First-principles data

At the PBEsol level, Rb2SnH5F (I4mm) (+0.75% uniaxial strain along [100]) shows an onset of strong absorption (10 per μm) of 4.359 eV, a reflectance at 589 nm of 9.608 %, a refractive index at 589 nm of 1.898, an extinction coefficient at 589 nm of 0.000, a refractive index at 193 nm of 1.910 and an extinction coefficient at 193 nm of 1.311.

According to HSE06, Ca$_2$Zn$_5$Al$_2$ (P4/mmm) has a calculated band gap of 0.00 eV.

According to HSE06, Ca$_2$USb$_2$O$_{10}$ (C2/m) has a volume of 14.3 Å³ per atom.

At the PBEsol level, LaAlF$_6$ (Fm$\bar{3}$m) (-2% uniaxial strain along [110]) shows a calculated smallest direct gap of 6.798 eV.

At the PBEsol level, MnGe$_4$Te$_5$ (I4) (remark: not the ground state) shows a calculated band gap of 0.00 eV.

At the PBEsol level, VAg5 (P2/m) shows a density of states within about 0.4 eV of the Fermi level of 0.630 states/eV per atom and a largest spin moment on one atom of 2.511 μB.

At the MGGAC level, CsLaZnF$_6$ (P312) (remark: doubtful) shows a hole mass (harmonic mean over directions) of 8.597 m_e.

According to vdW-DF-cx, IrAlO4 (I41md) (at 10 GPa) has a density of states within about 0.4 eV of the Fermi level of 0.300 states/eV per atom.

According to r2SCAN+rVV10, RhCu4Ag4 (I4/mmm) (remark: doubtful: it includes the strain energy of another functional's geometry) has an energy of formation of 0.16 eV per atom.

According to PET-OMat-S (machine-learned potential), Co2Ag2Sn3 (Amm2) has a volume of 19.6 Å³ per atom.

According to r2SCAN, Mg2ZnAs2 (Ibam) (+1.5% uniaxial strain along [001]) has a volume of 19.8 Å³ per atom.

At the r2SCAN level, SbAs$_3$Te$_6$ (P2$_1$/m) (+2.4% biaxial strain in the (001) plane) shows a calculated band gap of 0.42 eV.

As measured, Li2Te (Fm-3m) has a volume of 22.93 Å³/atom (diffraction). At the MACE-MPA-0 (machine-learned potential) level, antifluorite Li$_2$Te shows a volume of 23.0 Å³ per atom.

According to r2SCAN, NaCuZrSe3 (Cmcm) (remark: doubtful) has a hole mass (harmonic mean over directions) of 0.406 m_e.

At the PBEsol level, Co$_3$Ni (P$\bar{6}$m2) shows a density of states within about 0.2 eV of the Fermi level of 0.962 states/eV per atom, a mean Fermi velocity of 3.042 10⁵ m/s, a spin polarisation near the Fermi level of -67.65 % and a largest spin moment on one atom of 1.688 μB.

According to PET-MAD-S 1.6 (machine-learned potential), In$_3$Ga$_3$N$_2$As$_4$ (P3m1) has a volume of 21.0 Å³ per atom.

At the r2SCAN level, InAl$_6$P$_7$ (R3m) (-1% uniaxial strain along [11-20]) shows a calculated smallest direct gap of 2.450 eV.

At the LDA level, MnCoZn2 (I4/mmm) (at 3 GPa) shows a net moment of 1.07 μB per atom.

According to vdW-DF-C09, Rb$_3$NbO$_4$ (I$\bar{4}$2m) (+4.5% biaxial strain in the (100) plane) has a mean electron mass of 0.57 electron masses.

According to AM05, KNaMnH$_6$ (P4/nmm) has a net moment of 0.33 μB per atom.

Experiment gives K0.5Na0.5NbO3 (alloy, Amm2) a density of 4.46 g/cm³ (hot-pressed, dense ceramic). At the PBEsol level, KNaNb2O6 (Pmm2) shows a lattice constant a of 3.937 Å, a lattice constant b of 5.639 Å, a lattice constant c of 5.668 Å and a density of 4.538 g/cm³.

According to HISS, ZrSSe (Pmn2$_1$) has a calculated smallest direct gap of 1.817 eV and a hole mass (harmonic mean over directions) of 0.353 m_e.

At the r2SCAN level, RbNiO$_6$I (P312) shows a bulk modulus of 61 GPa.

At the rev-vdW-DF2 level, AuBr3 (P21/c) shows a mean electron mass of 0.97 electron masses.